Mg3SeS2 (space group Cc); r2SCAN+rVV10; volume: 23.6 Å³ per atom
rhombohedral Hf2NiAl3 (space group R-3m); r²SCAN; volume: 16.1 Å³ per atom
chalcopyrite CuInS2 (space group I-42d); r²SCAN; volume: 21.2 Å³ per atom; vs observed: volume = 21.20 Å³/atom (diffraction)
triclinic MnAl7Ti8N16 (space group P-1); r²SCAN; volume: 9.0 Å³ per atom